Calculated properties

HSE06@PBE predicts that the (110) surface of chalcopyrite GaP0.5As0.5 (I-42d) (5.9 Å film) has a calculated E_gap of 0.86 eV. As measured, bulk GaP0.5As0.5 (alloy, F-43m) has a band gap of 2.05 eV.
DFT-PBE gives wurtzite gallium nitride (P63mc) a volume per atom of 11.9 Å³/atom. As measured, it has a volume of 11.52 Å³/atom (diffraction).
DFT-PBEsol gives the (11-20) surface of bismuth antimonide (R3m) (4.4 Å film) (remark: doubtful: it includes the strain energy of another functional's geometry) an E_surf of 0.36 J/m².
DFT-PBEsol predicts that Zn2BVAs4 (I-4) has a lattice constant a of 5.348 Å, a cell parameter along the c axis of 10.87 Å, a mass density of 5.259 g/cm³, a mean NN distance of 2.206 Å and a minimum interatomic distance of 2.074 Å.